| Formula | Symmetry | System | Theory | Calculated minimum direct band gap [eV] | experiment |
|---|---|---|---|---|---|
| ordered In₀.₅Ga₀.₅AlO₃ | R3 | - | GGA-PBE | 3.370 | - |
| CaAl2ZrO6 | R32 | at 4.5 GPa | HSE06@PBE | 5.746 | - |
| RbYTe₂ | P6₃/mmc | - | r2SCAN meta-GGA | 2.506 | - |
| Cd3ZnSe4 | Pm | +2.4% uniaxial strain along [100] | HSE06@PBE | 1.392 | - |
| CuPt-ordered InP₀.₅As₀.₅ | - | under uniaxial strain of -0.5% in the [0001] direction | PBE0 | 1.272 | - |
| baddeleyite (zirconium(IV) oxide) | - | (001) in-plane biaxial strain of +0.75% | HSE06@PBE | 5.596 | unstrained ZrO2 (monoclinic, P21/c): smallest direct gap 5.3 eV (electron energy loss spectroscopy) |
| wurtzite zinc monoselenide | P6₃mc | - | TASK | 2.987 | band gap 2.8 eV (wurtzite) |
| ordered GeZr₀.₅Ti₀.₅O₃ | R3m | under uniaxial strain of +2.4% in the [0001] direction | GGA-PBE | 2.554 | - |